DFT results

- GaV$_2$C in P6$_3$/mmc: phonons alone in PBEsol, at 300 K electron mean free path at 300 K 6.8 nm
- ZnHg$_2$Tl$_2$Se$_4$ in C2/c: r2SCAN+rVV10 ΔE$_f$ -0.5 eV per atom
- Pd$_2$TiMg in Fm$\bar{3}$m: r2SCAN meta-GGA total magnetic moment per atom 0.0 μ_B/atom
- hexagonal Dy3CuGeSe7 in P6_3: r2SCAN meta-GGA maximum electromechanical coupling coefficient k_t² 21.3 %, d$_{33}$,max 61.0 pC/N, e$_{33}$,max 1.49 C/m², maximum effective transverse piezoelectric coefficient e$_{31}$,f 1.54 C/m², g$_{33}$,max 243.7 mV m/N, maximum energy harvesting figure of merit e$_{31}$,f²/ε 12.5 GPa
- HfCu$_2$Tl$_2$Te$_4$ in P4$_2$/mcm: HSE06 hybrid DFT calculated smallest direct band-gap energy E$_g$,dir 1.28 eV
- ordered W$_{0.25}$Mo$_{0.75}$C in P$\bar{6}$m2: GGA-PBEsol resistivity ρ at 300 K 9 uOhm cm
- Nb3S4 in P63/m: r2SCAN+rVV10, for the best-conducting or the mean polarisation (remark: above a zero of ε1 at 0.86 eV that is too damped to count) energy of the lowest-lying plasmon mode for the most conducting or the mean polarization 22.01 eV
- LaLiCs$_2$I$_6$ in C2/m: r2SCAN+rVV10 total magnetic moment per atom 0.0 μ_B/atom
- Bi$_2$Zn$_2$Na in I4/mmm: r2SCAN+rVV10, for the best-conducting or the mean polarisation energy of the lowest-lying plasmon mode for the most conducting or the mean polarization 1.83 eV
- BeCu$_2$KS$_3$ in Pmm2: r2SCAN meta-GGA total magnetic moment per atom 0.0 μ_B/atom
- Zn$_4$Sb$_2$S$_7$ in Cm: at 0 K, r2SCAN+rVV10 largest clamped electro-optic coefficient 37.60 pm/V, clamped Pockels figure of merit n³r maximised over direction 849.9 pm/V, maximum clamped n³r/ε (ε along the applied field) 34.68 pm/V
- PaB$_{12}$ in Fm$\bar{3}$m: r2SCAN, from the Fermi surface ⟨ω$_p$⟩ 4.21 eV
- ZnKSb in P4/nmm: HSE06 hybrid DFT cell volume per atom 29 Å3/atom [experiment: ZnKSb (P63/mmc): volume 31.24 Å³/atom (diffraction)]
- MgF2 in C2/m: r2SCAN meta-GGA electronic contribution to the dielectric constant 1.79 [experiment: MgF2 (rutile, P42/mnm): electronic permittivity 1.9]
- scheelite-type strontium molybdate(VI): r2SCAN, averaged at 300 K direction-averaged hole mass 3.55 m0
- AgScGe in P$\bar{6}$2m: r2SCAN meta-GGA mass density 6.79 g cm⁻³, energy relative to competing phases -5 meV per atom, cohesive energy 4.19 eV per atom, total density of states (TDOS) at E$_F$ 0.15 per eV per atom